When AlSc$_{2}$B$_{3}$N$_{6}$ (space group P31m) is calculated with PBEsol, the directionally averaged hole effective mass (harmonic mean) is 1.245 m₀ and the Γ-point frequency of the computational cell's topmost phonon branch is 1070 cm^-1. We ran PBEsol on the (11-20) surface of CaHg2 (space group P6/mmm) (4.9 Å film) (remark: doubtful) and found that its D(E) averaged from about 0.2 eV below to about 0.2 eV above E$_{F}$ is 0.791 states/eV per atom. When LiYI$_{4}$ (lithium yttrium iodide) (space group P2/m) is calculated with HSE06+D3, the calculated E$_{gap}$ is 3.20 eV. When the point defect Cu$_{\mathrm{Si}}$ in triiron silicide (space group Fm$\bar{3}$m) (substitution level 1/8) is calculated with PBEsol, the unit-cell edge length a is 5.539 Å, the mean distance between the dopant and its 8 nearest neighbours is 2.433 Å and the ΔV$_{atom}$/V$_{atom}$ is 0.609 %. We ran BEEF-vdW on Ni$_{3}$Cu intermetallic (space group R$\bar{3}$m) and found that its calculated E$_{gap}$ is 0.00 eV. We ran optB88-vdW on the point defect Mg$_{\mathrm{Ti}}$ in Ti$_{2}$PdAl$_{8}$ intermetallic (space group P4/mmm) (substitution level 1/8) (remark: doubtful: it includes the strain energy of another functional's geometry) and found that its substitution energy E$_{sub}$ is 1.67 eV. When the point defect Y$_{\mathrm{Ba}}$ in cubic NbBaO$_{3}$ (substitution level 1/8) is calculated with r²SCAN, the unit-cell edge length a is 4.097 Å and the ΔV$_{atom}$/V$_{atom}$ is -0.245 %. In experiments on Ni3Al (cubic Cu3Au type (L1_2), Pm-3m), the ordered moment is 0.075 μB (for Ni, magnetisation). We ran mTASK on trinickel aluminide (space group P6$_{3}$/mmc) and found that its D(E) averaged from about 0.2 eV below to about 0.2 eV above E$_{F}$ is 0.735 states/eV per atom, its degree of spin polarisation around E$_{F}$ is -58.65 % and its largest on-site spin moment is 0.434 μB. We ran r²SCAN on the point defect Li$_{\mathrm{Na}}$ in cubic NaO$_{3}$Cl (substitution level 1/8) and found that its substitution energy E$_{sub}$ is 0.13 eV. We ran PET-OMAD-S (machine-learned potential) on the (11$\bar{2}$0) surface of ZnHfN$_{2}$ (zinc hafnium nitride) (space group R$\bar{3}$m) (9.9 Å slab) and found that its γ$_{surf}$ is 1.29 J/m^2. In the lab, Cu0.8Au0.2 (alloy) shows a mean surface energy of 1.16 J/m² (1123 K). When the (010) surface of AuCu4 (space group Immm) (3.5 Å film) is calculated with LDA, the γ$_{surf}$ is 2.23 J/m^2. We ran PBEsol+D3 on the neutral point defect V$_{\mathrm{Ga}}$ (site 1 of 3) in Ga$_{5}$AlN$_{6}$ (gallium aluminum nitride) (space group C222) (24-site supercell, all Δμ = 0 relative to the elemental phases) (remark: doubtful: it includes the strain energy of another functional's geometry) and found that its E$_{f}$ is 7.14 eV. When the (11$\bar{2}$0) surface of NiCuF$_{6}$ (nickel copper fluoride) (space group R$\bar{3}$) (12.2 Å slab) is calculated with r²SCAN (remark: doubtful: the cells may be in different spin or electronic states, so their differences needn't come from the stated change), the γ$_{surf}$ is 0.82 J/m^2. When the (100) surface of RhCo$_{2}$Pt intermetallic (space group I$\bar{4}$m2) (7.4 Å slab) is calculated with HISS, the work function φ is 4.45 eV. When Na$_{4}$H$_{8}$InBO$_{8}$Cl$_{2}$ (space group P$\bar{4}$m2) is calculated with mBEEF, the electron effective mass m* is 0.58 m₀. When Ti4Cr3N7 (space group I4mm) is calculated with BEEF-vdW (remark: not the ground state), the D(E) averaged from about 0.4 eV below to about 0.4 eV above E$_{F}$ is 0.459 states/eV per atom, the degree of spin polarisation around E$_{F}$ is 11.71 % and the largest on-site spin moment is 2.467 μB. We ran r²SCAN on copper aluminate (space group Fd$\bar{3}$m) and found that its net magnetization is 0.14 μB/atom. When the (11$\bar{2}$0) surface of ordered NaNbSe$_{1.5}$S$_{0.5}$ (space group P3m1) (8.7 Å slab) is calculated with HSE06, the electron affinity χ is 3.88 eV. When the point defect Ni$_{\mathrm{Co}}$ (next to 8 Co) in Co$_{3}$Ga intermetallic (space group Fm$\bar{3}$m) (substitution level 1/24) is calculated with r²SCAN, the D(E) averaged from about 0.4 eV below to about 0.4 eV above E$_{F}$ is 0.854 states/eV per atom, the degree of spin polarisation around E$_{F}$ is -63.40 %, the total spin moment m$_{s}$ of the cell is 38.09 μB and the largest on-site spin moment is 2.106 μB. We ran HISS on the (001) surface of In$_{2}$AlSb$_{3}$ (indium aluminum antimonide) (space group Pmmn) (10.5 Å slab) (remark: doubtful: it includes the strain energy of another functional's geometry) and found that its γ$_{surf}$ is 0.32 J/m^2. When the (010) surface of ordered W$_{0.5}$Mo$_{0.5}$Ge$_{0.5}$Si$_{1.5}$ (space group Cmcm) (11.9 Å slab) is calculated with GAM, the D(E) averaged from about 0.2 eV below to about 0.2 eV above E$_{F}$ is 0.442 states/eV per atom. We ran r²SCAN on SrLa$_{2}$SnO$_{6}$ (strontium lanthanum tin oxide) (space group P2$_{1}$/c) (remark: doubtful) and found that its directionally averaged hole effective mass (harmonic mean) is 1.884 m₀. When a slab model of the (010) surface of CrIrNi intermetallic (~8 Å thick, indexed on the ordered crystal's axes, outermost Cr replaced by Mn) is calculated with PBEsol (remark: doubtful), the work function φ is 5.16 eV. When the (001) surface of SrCa$_{2}$Te$_{3}$ (strontium calcium telluride) (space group Immm) (20.4 Å slab) is calculated with r²SCAN, the calculated E$_{gap}$ is 1.63 eV.